Simulation summary

PET-OMat-S (machine-learned potential) run on orthorhombic Al1 F5 Fe1 (No. 71), +2.25% strain applied along the [010] axis finished: average volume per atom = 12.5 A^3/atom [experiment: unstrained Al1 F5 Fe1 (Immm): volume = 11.71 Å³/atom (diffraction)]
SevenNet-0 (machine-learned potential) run on monoclinic Fe1 K1 Se2 (No. 15), -0.75% (001) biaxial strain finished: average volume per atom = 28.2 A^3/atom